Calculated properties

According to hybrid DFT (HSE06), Li3Ag3In2Al4Se12 in I-4 has an atomic volume of 25.0 Å³ per atom. At the optPBE-vdW level, NiSn4 in Fmmm shows an atomic volume of 24.9 Å³ per atom. According to hybrid DFT (HSE06), MnGa2Se4 in I-4 (-3.6% biaxial strain in the (001) plane) has an atomic volume of 24.7 Å³ per atom. Measurements on unstrained MnGa2Se4 (I-4) find a volume of 24.76 Å³/atom (diffraction). According to DFT (r2SCAN), ZrNiZnAl in P-3m1 has an atomic volume of 15.5 Å³ per atom. At the DFT (PBEsol) level, In7P2As4Sb in R3m shows an atomic volume of 28.2 Å³ per atom. According to PET-MAD-S 1.6+D3(BJ) (machine-learned potential), BeZnGe2As4 in I-4 has an atomic volume of 20.9 Å³ per atom. At the DFT (r2SCAN) level, ordered Sn0.1Ge0.3Si0.6 in Imm2 (-1.5% (100) biaxial strain) shows an atomic volume of 21.6 Å³ per atom. According to DFT-LDA, Co2CdGe2 in C2/m has an atomic volume of 14.4 Å³ per atom. At the rev-vdW-DF2 level, Pd3Zn in Pmmm shows an atomic volume of 14.6 Å³ per atom. At the PET-OMAD-S (machine-learned potential) level, Mg2AuRh in P4/mmm shows an atomic volume of 15.6 Å³ per atom. According to hybrid DFT (HSE06), Ag2HgGeS4 in I-42m has an atomic volume of 23.3 Å³ per atom. According to BEEF-vdW, WNb3C4 in P-6m2 has an atomic volume of 11.4 Å³ per atom. At the DFT-LDA level, ordered PbGe0.5Sn0.5 in Pmm2 (under 4.5 GPa pressure) shows an atomic volume of 29.5 Å³ per atom. According to hybrid DFT (HSE06), WRu3 in Pm-3m has an atomic volume of 13.8 Å³ per atom. At the WC level, 3C-silicon carbide (-0.5% (111) biaxial strain) shows an atomic volume of 10.2 Å³ per atom. In the lab, unstrained SiC (F-43m) shows a volume of 10.35 Å³/atom (diffraction). According to DFT (r2SCAN), MgLuScIn in F-43m has an atomic volume of 23.5 Å³ per atom.